Calculations on orthorhombic RbMnO4 (Pnma) with HSE06 yield an a of 9.610 Å, a b of 5.905 Å, a lattice constant c of 7.756 Å, a ρ of 3.085 g/cm3, a mean nearest-neighbour distance of 1.819 Å and a shortest interatomic distance of 1.575 Å. Experiment gives it a = 9.541, b = 5.739, c = 7.636 Å (diffraction, on the paper's own axes) and a density of 3.325 g/cm³ (298 K).

Calculations on a neutral Se-on-Hf antisite in HfZrS2Se2 (P21/m) (24-atom cell, from the pure elements) with optB88-vdW (remark: doubtful: it includes the strain energy of another functional's geometry) yield a defect formation enthalpy ΔH_f of 5.6 eV.